thallium arsenic selenide in R3m, rhombohedral by r2SCAN0 -> calculated E$_g$ 2.1 eV [measured: band gap 1.3 eV]
TlGaTe2 in I4/mcm by r2SCAN+D3 -> calculated E$_g$ 0.7 eV [measured: band gap 0.84 eV (thermal gap from electrical transport)]
α-gallium(III) fluoride, geometry optimized with r2SCAN by LC-ωPBE -> calculated E$_g$ 13.6 eV [measured: band gap 9.8 eV]
B1 praseodymium monoarsenide by r2SCAN+rVV10 (remark: 4f levels left out) -> calculated E$_g$ 0.0 eV
NaCl-type rubidium iodide, at the r2SCAN+rVV10 geometry by DD-RSH-CAM with spin-orbit coupling -> calculated E$_g$ 6.4 eV [measured: band gap 6.1 eV (rocksalt)]
pyrochlore Y2Ti2O7 in Fd-3m by HSEsol -> calculated E$_g$ 4.6 eV
Cu$_3$SbSe$_3$ in Pnma, orthorhombic by HSEsol -> calculated E$_g$ 1.4 eV [measured: optical gap 0.95 eV (roughly, from a Tauc plot for an indirect gap, at room temperature, by optical absorption, on a powder)]
InSb2S4Cl in C2/m, on the r2SCAN+rVV10 structure by r2SCAN0 -> calculated E$_g$ 3.0 eV [measured: band gap 1.8 eV (UV-vis diffuse reflectance)]
Cs$_2$Cd$_3$Te$_4$ in Ibam, orthorhombic, at the r2SCAN+rVV10 geometry by DD-r2SCANH with spin-orbit coupling -> calculated E$_g$ 2.8 eV [measured: band gap 2.45 eV (direct)]
K$_3$Cr$_2$P$_3$S$_{12}$ in P2$_1$/c, monoclinic by r2SCAN0 (remark: it relaxed far from the starting structure) -> calculated E$_g$ 4.0 eV
cadmium dichloride in R$\bar{3}$m, rhombohedral by r2SCAN+D4 -> calculated E$_g$ 4.2 eV [measured: band gap 6.4 eV (single crystal, near-normal-incidence reflectance)]
RbPSe$_6$ in Pca2$_1$, orthorhombic by vdW-DF-cx -> calculated E$_g$ 1.6 eV
mullite-type Bi$_2$Fe$_4$O$_9$, based on the r²SCAN + U crystal structure by HISS -> calculated E$_g$ 4.5 eV [measured: band gap 2.1 eV (approximate value)]
skutterudite CoAs3 in Im-3 by DFT-r2SCAN -> calculated E$_g$ 0.2 eV [measured: band gap 0.18 eV (skutterudite, polycrystal, hot-pressed, thermal gap from resistivity)]
defect chalcopyrite mercury selenogallate, at the r2SCAN+rVV10 geometry by PBE0 -> calculated E$_g$ 2.5 eV [measured: band gap 1.95 eV]
Sr$_3$Cu$_2$Sc$_2$O$_5$S$_2$ in I4/mmm, tetragonal, geometry optimized with r2SCAN by mBJ -> calculated E$_g$ 2.7 eV [measured: optical gap 3.1 eV (at an unstated temperature)]
cotunnite-type tin dichloride in Pnma, orthorhombic, at the r2SCAN+rVV10 geometry by DD-RSH-CAM with spin-orbit coupling -> calculated E$_g$ 4.5 eV [measured: band gap 3.9 eV (300 K, diffuse reflectance)]
Zn2In2S5 in R3m, on the r2SCAN+rVV10 structure by HISS -> calculated E$_g$ 1.2 eV [measured: band gap 2.5 eV (IIIa, 300 K, direct, E perpendicular to c, reflection)]
orthorhombic calcium dihydride by DFT-r2SCAN -> calculated E$_g$ 3.5 eV
calcium gadolinium oxoborate in Cm, monoclinic by LAK -> calculated E$_g$ 5.0 eV
Cs$_2$HgSe$_2$ in Pbam, orthorhombic by rVV10 -> calculated E$_g$ 1.6 eV [measured: band gap 2.9 eV (powder, diffuse reflectance)]
caesium iodate in R3m, rhombohedral, geometry optimized with r2SCAN by G₀W₀@HSE06 -> calculated E$_g$ 5.8 eV [measured: band gap 4.2 eV (powder)]
spinel CdCr2S4 in Fd-3m, on the r2SCAN structure by G₀W₀@HSE06 -> calculated E$_g$ 2.5 eV [measured: optical gap 1.57 eV (optical absorption edge at room temperature)]
Ce15B8N25 in R-3c by DFT-HSE06 -> calculated E$_g$ 0.6 eV
chalcopyrite cadmium silicon diphosphide, geometry optimized with r2SCAN by B3LYP -> calculated E$_g$ 2.6 eV [measured: band gap 2.2 eV (chalcopyrite, 0 K)]
K$_2$FeGe$_3$Se$_8$ in P2$_1$, monoclinic, at the r2SCAN+rVV10 geometry by PBE0 -> calculated E$_g$ 2.9 eV [measured: band gap 1.95 eV (monoclinic)]
potassium lead chloride in P2$_1$/c, monoclinic by DFT-HSE06 (remark: it relaxed far from the starting structure) -> calculated E$_g$ 4.7 eV [measured: band gap 4.79 eV (monoclinic)]
Cs$_3$Cu$_2$I$_5$ in Pnma, orthorhombic by DFT-HSE06 -> calculated E$_g$ 3.7 eV [measured: optical gap 4.25 eV (as the lowest-energy peak, at 10 K, by photoluminescence excitation spectroscopy, on a single crystal)]
monoclinic sodium metathioantimonite by revPBE+D3 -> calculated E$_g$ 0.3 eV [measured: band gap 1.73 eV (monoclinic, powder, 300 K, UV-Vis diffuse reflectance)]
Na2CdSnS4 in C2, on the r2SCAN+rVV10 structure by CAM-B3LYP -> calculated E$_g$ 5.6 eV
Zn$_2$MoO$_4$(TeO$_3$) in P2$_1$, monoclinic, geometry optimized with r2SCAN by an optimally tuned hybrid with spin-orbit coupling -> calculated E$_g$ 5.6 eV
strontium gallium sulfide in Fddd, orthorhombic, geometry optimized with r2SCAN by G₀W₀@r2SCAN, plus r2SCAN's shift by spin-orbit coupling -> calculated E$_g$ 4.7 eV [measured: band gap 4.4 eV (orthorhombic)]